KNa3Se2 (space group P-4m2)
functional: AM05
computed band gap: 2.15 eV

CoNi8 (space group I4/mmm)
functional: HSE06
computed band gap: 0.00 eV

cubic intermetallic ScTiRuFe (space group #216)
functional: PBEsol
computed band gap: 0.00 eV

rhombohedral CdGeBr<sub>6</sub> (space group #148)
functional: DD-r²SCANH
computed band gap: 1.99 eV

hexagonal NaAlAsH (space group #186), ε = +2% along [11-20], all other strain components zero
functional: DD-PBE0
computed band gap: 2.83 eV

hexagonal intermetallic HfAgNiAl (space group #186)
functional: HSE12s
computed band gap: 0.00 eV

tetragonal NaLi<sub>2</sub>AgHfS<sub>4</sub> (space group #111)
functional: HSE06
computed band gap: 3.75 eV

CsKRb2Mg4P4 (space group I4mm), +2% biaxial strain in the (100) plane
functional: LDA
computed band gap: 1.13 eV

trigonal scandium hafnium aluminum carbide Sc<sub>3</sub>HfAl<sub>2</sub>C<sub>2</sub> (space group #156), with the lattice vectors of Sc<sub>3</sub>HfSn<sub>2</sub>C<sub>2</sub>
functional: mBEEF
computed band gap: 0.00 eV

orthorhombic manganese iron boride MnFeB<sub>2</sub> (space group #38), +4.5% biaxial strain parallel to (001)
functional: PBEsol+DMFT
computed band gap: 0.00 eV

orthorhombic beryllium zinc sulfide BeZn<sub>2</sub>S<sub>3</sub> (space group #44), 3 GPa
functional: TM
remark: doubtful: the cell isn't fully relaxed
computed band gap: 2.93 eV

trigonal yttrium scandium aluminum nitride YScAlN<sub>3</sub> (space group #156), +1.6% [1-100] uniaxial strain
functional: PBEsol
computed band gap: 0.26 eV

orthorhombic sodium lead iodide Na<sub>2</sub>PbI<sub>4</sub> (space group #65)
functional: DD-RSH-CAM
computed band gap: 4.42 eV

monoclinic BaGeAs<sub>2</sub>O<sub>8</sub> (space group #12), +1% biaxial strain parallel to (001)
functional: DD-r²SCANH
computed band gap: 6.92 eV

monoclinic potassium thorium tin sulfide K<sub>2</sub>ThSnS<sub>4</sub> (space group #10), with the lattice vectors of Rb<sub>2</sub>ThSnS<sub>4</sub>
functional: HISS+SOC
computed band gap: 2.27 eV

orthorhombic calcium lead hafnium oxide CaPbHf<sub>2</sub>O<sub>6</sub> (space group #44), +2% biaxial strain parallel to (100)
functional: B1WC
computed band gap: 4.36 eV

trigonal gallium tin selenide GaSnSe<sub>3</sub> (space group #162), +0.75% biaxial strain parallel to (0001)
functional: HSE06+D3(BJ)
computed band gap: 0.48 eV

chalcopyrite AgAlSe<sub>2</sub>, 0.5 GPa
functional: HISS+SOC
computed band gap: 2.76 eV
expt.: AgAlSe2 (I-42d) at ambient pressure: band gap 2.7 eV (powder, diffuse reflectance)

cubic ZrC, -3% biaxial strain parallel to (110)
functional: HSE06
computed band gap: 0.00 eV

tetragonal Ag<sub>2</sub>CdSiTe<sub>4</sub> (space group #121), with the lattice vectors of Ag<sub>2</sub>CdGeTe<sub>4</sub>
functional: PBEsol+D3(BJ)
computed band gap: 0.26 eV

rhombohedral intermetallic Hf<sub>2</sub>V<sub>3</sub>Co (space group #166), +1% [11-20] uniaxial strain
functional: HSEsol
computed band gap: 0.00 eV

monoclinic cesium bromide CsBr<sub>2</sub> (space group #12)
functional: LDA+SOC
computed band gap: 1.92 eV

monoclinic sodium lanthanum tantalum oxide NaLa<sub>2</sub>TaO<sub>6</sub> (space group #14), +1% [100] uniaxial strain
functional: r2SCAN
computed band gap: 4.54 eV

Sc3AlN4 (space group C2/m), -0.75% biaxial strain in the (001) plane
functional: HSE06
computed band gap: 1.31 eV